Simulation summary

[rigid-ion Morse (force field)] orthorhombic Ba₂SrO₃ in Immm: average volume per atom = 19.5 Å³/atom
[PET-MAD-S 1.6 (machine-learned potential)] monoclinic NaLi₃Sr₂Se₄ in Cm: average volume per atom = 24.4 Å³/atom
[GGA-PBEsol] monoclinic La₆Al₃GaGe₂ in C2: average volume per atom = 27.0 Å³/atom
[HSE] tetragonal MgHgZn₂Te₄ in I4̄: average volume per atom = 31.6 Å³/atom
[HSE] hexagonal Cr₂ZnB in P6₃/mmc: average volume per atom = 11.2 Å³/atom
[r²SCAN] RbNa2H3 in Immm: average volume per atom = 18.3 Å³/atom
[HSE] cubic Ba₂SrSO₆ in Fm3̄m: average volume per atom = 13.6 Å³/atom
[HSEsol] monoclinic GePb₃C₃Sn in Cm: average volume per atom = 19.9 Å³/atom
[PET-MAD-S 1.6 (machine-learned potential)] Pt2CuAl in Pmmm: average volume per atom = 13.8 Å³/atom
[GGA-PBEsol] cubic ordered Mg₀.₇₅Cd₀.₂₅Te in P4̄3m: average volume per atom = 33.6 Å³/atom
[HSE] monoclinic GaIn₃As₂PSb in Pm: average volume per atom = 28.0 Å³/atom
[LDA] tetragonal ScAuAg in I4mm, +2% axial strain in the [110] direction: average volume per atom = 17.6 Å³/atom
[r²SCAN] rhombohedral Zn₂Ga₃AlO₈ in R3̄m, +1.5% biaxial strain parallel to (0001): average volume per atom = 10.3 Å³/atom
[SevenNet-l3i5 (machine-learned potential)] triclinic Nb₅V₃Au₄ in P1 (remark: doubtful: it relaxed to a cell whose proportions differ from the given one's by over 8%): average volume per atom = 17.0 Å³/atom
[r²SCAN+D3(BJ)-ATM] tetragonal ScPdCuGe₂ in I4̄m2: average volume per atom = 16.2 Å³/atom
[Stillinger-Weber (force field)] rhombohedral ordered HgSe₀.₄Te₀.₆ in R3m: average volume per atom = 31.4 Å³/atom
[MACE-MPA-0 (machine-learned potential)] tetragonal Pb₂GaNbO₆ in P4/mmm: average volume per atom = 13.2 Å³/atom
[CAM-B3LYP] LiIn2SbTe2 in I-4m2: average volume per atom = 33.8 Å³/atom
[r²SCAN] MgCd4ZnS6 in P3m1: average volume per atom = 24.0 Å³/atom
[BEEF-vdW] orthorhombic AgAuSn₈ in C222, +2% biaxial strain parallel to (100) (remark: doubtful: it relaxed to a cell whose proportions differ from the given one's by over 8%): average volume per atom = 28.0 Å³/atom
[HSE] tetragonal Ag₂ZnSiTe₄ in I4̄2m: average volume per atom = 30.2 Å³/atom
[AM05] Fr2Ga2P2O in C2/m: average volume per atom = 25.7 Å³/atom
[r²SCAN+D3(BJ)] hexagonal AgAlO₂ in P6₃/mmc, -0.75% biaxial strain parallel to (112̄0): average volume per atom = 10.8 Å³/atom; vs expt.: unstrained AgAlO2 (P63/mmc): volume = 11.09 Å³/atom (diffraction)
[r²SCAN] tetragonal Mo₂RuRh₃Si₂ in I4mm, -2.4% axial strain in the [110] direction: average volume per atom = 13.3 Å³/atom